{"compound": "Ga4NPAs2", "space_group": "No. 82", "system": "+1% biaxial strain in the (001) plane", "method": "DFT (PBEsol)", "electron effective mass [electron masses]": 0.05}
{"compound": "rutile FeF2", "space_group": "P42/mnm", "system": "+2.25% shear strain between [110] and [001]", "method": "hybrid DFT (HSE06)", "theoretical smallest direct gap [eV]": 3.768, "largest spin moment on one atom [μB]": 3.451, "lab value": "unstrained FeF2 (P42/mnm): ordered moment = 4 μB (for Fe, 23 K)"}
{"compound": "Hg3S2Te", "space_group": "No. 5", "method": "PET-OMat-S+D3(BJ) (machine-learned potential)", "volume [Å³ per atom]": 26.2}
{"compound": "Sn3Ge4Si3", "space_group": "No. 8", "system": "+3% biaxial strain in the (11-20) plane", "method": "DFT (PBEsol)", "energy relative to the unstrained cell [meV/atom]": 16.17, "mean in-plane stress, positive in tension [GPa]": 3.298}
{"compound": "Pb2Si2Ge3C", "space_group": "No. 42", "method": "DFT (PBE)", "volume [Å³ per atom]": 23.5}
{"compound": "BiPSTe2", "space_group": "R3m", "method": "DFT (LDA)", "volume [Å³ per atom]": 26.0}
{"compound": "LaRhSn", "space_group": "No. 189", "method": "DFT (PBEsol)", "theoretical band gap [eV]": 0.00, "lab value": "band gap = 0 eV (ZrNiAl type, a metal, no gap)"}
{"compound": "GaAl3O6", "space_group": "No. 8", "system": "+1.5% biaxial strain in the (001) plane", "method": "SCAN", "theoretical smallest direct gap [eV]": 4.568, "lab value": "GaAl3O6 (alloy, R-3c): band gap = 7.88 eV (film, XPS energy-loss onset)"}
{"compound": "AuHO", "space_group": "No. 39", "system": "-1.6% biaxial strain in the (100) plane", "method": "PBE+D3(BJ)", "theoretical band gap [eV]": 0.21}
{"compound": "Ti2CrMoAl12", "space_group": "No. 123", "method": "PET-OMat-S (machine-learned potential)", "volume [Å³ per atom]": 15.3}
{"compound": "K2NaAlF6", "space_group": "Fm-3m", "system": "+0.75% biaxial strain in the (111) plane", "method": "DFT (PBE)", "lowest optical phonon at the zone centre (negative if imaginary) [cm⁻¹]": 37.69, "mean electronic relative permittivity": 1.961, "long-wavelength refractive index (mean over directions)": 1.400, "birefringence (extraordinary less ordinary index)": 0.000, "lab value": "unstrained K2NaAlF6 (Fm-3m): refractive index = 1.376 (at 589 nm)"}
{"compound": "Al2PAs", "space_group": "No. 156", "method": "DFT (PBEsol)", "hole mass (harmonic mean over directions) [m_e]": 0.349}
{"compound": "vacancy-ordered double perovskite Cs2SnCl6", "system": "+2.4% biaxial strain in the (001) plane", "method": "vdW-DF-cx", "electron effective mass [electron masses]": 0.57}
{"compound": "Ge2COS", "space_group": "No. 9", "system": "+0.75% biaxial strain in the (001) plane", "method": "DFT (PBE)", "lattice constant a [Å]": 9.837, "lattice constant b [Å]": 6.547, "lattice constant c [Å]": 5.735, "density [g/cm³]": 3.696, "mean distance to the nearest neighbour [Å]": 1.921, "shortest distance from C to its first shell of neighbours [Å]": 1.872}
{"compound": "Sn3S4Se2", "space_group": "No. 8", "method": "HSE06+D3(BJ)", "theoretical band gap [eV]": 1.64}
{"compound": "GaSbSe3", "system": "sheet", "method": "HSE06@PBE", "theoretical band gap [eV]": 0.78}
{"compound": "SnSi5", "space_group": "No. 12", "method": "PET-OMat-S (machine-learned potential)", "remark": "without LO-TO splitting", "highest zone-center phonon [cm⁻¹]": 488}
{"compound": "Ru2FeBi", "space_group": "No. 225", "method": "DFT (PBE)", "remark": "doubtful", "mean distance to the nearest neighbour [Å]": 2.753, "lattice constant a [Å]": 6.358, "mean distance from the Bi site to its 8 nearest neighbours [Å]": 2.753}
{"compound": "L10 NiFe", "space_group": "No. 123", "method": "DFT (PBEsol)", "lattice constant a [Å]": 2.468, "lattice constant c [Å]": 3.533, "density [g/cm³]": 8.838, "mean distance to the nearest neighbour [Å]": 2.468, "shortest distance from Ni to its first shell of neighbours [Å]": 2.468, "longest distance from Ni to its first shell of neighbours [Å]": 2.483, "lab value": "a = 2.533, c = 3.582 Å (tetrataenite, tetraauricupride type, primitive tetragonal cell, Z=1); NiFe (tetrataenite, P4/mmm): density = 8.275 g/cm³ (calculated from cell)"}
{"compound": "Pd2NCl", "space_group": "No. 77", "method": "r2SCAN+rVV10", "density of states within about 0.4 eV of the Fermi level [states/eV per atom]": 0.514}
{"compound": "BaSrZr2O6", "space_group": "No. 123", "system": "at 1.5 GPa", "method": "DFT (r2SCAN)", "change in volume [%]": -0.885}
{"compound": "HfTiNbN3", "space_group": "No. 164", "method": "PET-OMAD-S (machine-learned potential)", "volume [Å³ per atom]": 10.4}
{"compound": "In2AsN", "space_group": "No. 115", "system": "-3% biaxial strain in the (001) plane", "method": "vdW-DF", "volume [Å³ per atom]": 23.1}
{"compound": "CuAlTe2", "space_group": "No. 156", "system": "+1% biaxial strain in the (0001) plane, other dimensions held", "method": "DFT (PBEsol)", "remark": "without LO-TO splitting", "highest zone-center phonon [cm⁻¹]": 350}
{"compound": "HfTiO4", "space_group": "Pnc2", "system": "+1.2% biaxial strain in the (001) plane", "method": "LAK", "hole mass (harmonic mean over directions) [m_e]": 1.570}
{"compound": "R8 Ge", "method": "DFT (PBE)", "volume [Å³ per atom]": 21.6, "lab value": "Ge (Fd-3m): volume = 22.63 Å³/atom (298 K, diffraction)"}
{"compound": "CaMg2Bi2", "space_group": "P-3m1", "method": "DFT (r2SCAN)", "remark": "without LO-TO splitting", "highest zone-center phonon [cm⁻¹]": 240}
{"compound": "VTiGe2", "space_group": "No. 71", "method": "PET-OMat-S (machine-learned potential)", "volume [Å³ per atom]": 15.4}
{"compound": "MgCuZn2", "space_group": "Fm-3m", "method": "PET-OMat-S (machine-learned potential)", "elastic constant C11 [GPa]": 74.72, "elastic constant C12 [GPa]": 76.67, "elastic constant C44 [GPa]": 52.58}
{"compound": "fcc Mg", "method": "DFT (PBEsol)", "density [g/cm³]": 1.782, "mean distance to the nearest neighbour [Å]": 3.176, "lattice constant a [Å]": 4.491, "shortest distance from Mg to another atom [Å]": 3.176, "lab value": "Mg (phase not stated): density = 1.74 g/cm³ (hexagonal)"}
{"compound": "ScAlN2", "space_group": "R-3m", "method": "DFT (PBEsol)", "density [g/cm³]": 4.252, "mean distance to the nearest neighbour [Å]": 2.111, "lattice constant a [Å]": 3.033, "lattice constant c [Å]": 14.70, "mean distance from the Al site to its 6 nearest neighbours [Å]": 2.084}
{"compound": "Zr4MoN5", "space_group": "R-3m", "method": "MACE-MPA-0 (machine-learned potential)", "volume [Å³ per atom]": 11.9}